Ti₂SiTe₆(010) slab in C2/m, 3.6-Å-thick slab
functional: DFT (PBE)
surface energy σ: 0.17 J/m^2

Ta₂TiC₃(101̄0) slab in P3̄m1, 10.8-Å-thick slab
functional: DFT (PBEsol)
vacuum work function: 4.36 eV

AlIn₂Ga₅As₈ in Cm
functional: DFT (PBEsol)
remark: doubtful: it includes the strain energy of another functional's geometry
ΔE_mix vs. Cm In₃Ga₅As₈ and Cm Al₃Ga₅As₈: 4.734 meV per atom

Sc₂In₃AlN₆ in P2/m
functional: DFT (PBEsol)
remark: doubtful
hole effective mass (harmonic mean over directions): 0.603 m₀

NbW2S5Se in Cm, sheet, 1 layer
functional: PBE+D3(BJ)
ΔHf: -0.85 eV/atom

TiSi3O8 in P2/m, Yb substituting for Ti, 1 in 4
functional: DFT (PBEsol)
remark: doubtful
total magnetization of the cell: 1.466 Bohr magnetons
max. atomic spin moment ms: 0.890 Bohr magnetons

Nb2Cr2CN in P4mm
functional: DFT (PBE)
density of states N(E) averaged over approximately EF ± 0.2 eV: 0.426 states/eV per atom

Ti₃Co₄Al₅ in Pm, Ti-site Mg (Mg_Ti) (site 3 of 3), 1 out of 6
functional: DFT (PBEsol)
substitution energy E_sub: 1.38 eV

HgAlInSe4 in C2
functional: DFT (PBEsol)
average volume per atom: 27.1 A^3/atom

ZrWC(112̄0) slab in P3m1, 4.7-Å-thick slab
functional: DFT (PBE)
density of states N(E) averaged over approximately EF ± 0.2 eV: 0.600 states/eV per atom

W₄S₇Se in P3m1, W-site Ta (Ta_W) (site 1 of 4), 1 out of 16
functional: DFT-LDA
calculated width of the largest electronic gap close to EF: 0.466 eV
calculated energy separation between the highest filled and lowest empty states: 0.000 eV

Ru₂Ni₂Cu(001) slab in C2/m, 16.1-Å-thick slab
functional: DFT (PBEsol)
density of states N(E) averaged over approximately EF ± 0.2 eV: 1.389 states/eV per atom

SnSiGe2 in P-4m2, neutral Si interstitial, 32-atom cell, from the pure elements
functional: PET-MAD-S 1.6 (machine-learned potential)
defect formation enthalpy ΔHf: 3.40 eV

MgIrAl2 in Fm-3m, Cu substituting for Mg, 1 in 8
functional: RPBE
density of states N(E) averaged over approximately EF ± 0.4 eV: 0.271 states/eV per atom

InGa3As3Sb in Cm, (010) surface, 10.4 Å film
functional: HSE06+D3(BJ)
VBM depth below vacuum: 5.22 eV

Ga₂AlP₂As(112̄0) slab in P3m1, 9.8-Å-thick slab
functional: DFT (PBEsol)
surface energy σ: 0.84 J/m^2

H₂NiO₂ in P3̄m1
functional: rev-vdW-DF2
hole effective mass (harmonic mean over directions): 1.323 m₀
max. atomic spin moment ms: 1.587 Bohr magnetons
experimental value: ordered moment = 2 μB (beta, brucite type, powder, for Ni, neutron diffraction)

PbSnSeTe in R3m
functional: HSE06@PBE
calculated Eg: 0.16 eV

OsSe₂ (osmium diselenide), thin film exposing the (001) face, t ≈ 9 Å, outermost Se atoms replaced with Te
functional: HSE06 hybrid DFT
calculated minimum direct band gap: 0.791 eV

K₃TaO₈ in I4̄2m
functional: AM05
calculated width of the largest electronic gap close to EF: 3.241 eV
calculated energy separation between the highest filled and lowest empty states: 3.241 eV

PbSi5C6 in Cm, P substituting for Si (site 3 of 5), 1 in 10
functional: DFT (PBEsol)
unit cell dimension a: 16.54 Å
cell length b: 3.171 Å
lattice parameter c: 5.514 Å
mean dopant-site bond length (CN = 4): 1.880 Å
relative change in mean atomic volume: -0.739 %

NaAlGe(100) slab in P4/nmm, 8.3-Å-thick slab
functional: r2SCAN meta-GGA
mean NN distance: 2.716 Å
film thickness measured between the outermost atomic centers: 6.235 Å
minimum distance between any two atoms: 2.462 Å

TaNbS₄ in P2/m
functional: PBE+D3(BJ)
average volume per atom: 18.3 A^3/atom

NaAgCl₂ in P4/mmm, Cl-site Se (Se_Cl) (next to 4 Ag and 2 Na), 1 out of 16
functional: DFT (PBEsol)
unit cell dimension a: 3.908 Å
lattice parameter c: 5.529 Å
mean dopant-site bond length (CN = 6): 2.673 Å
relative change in mean atomic volume: 1.633 %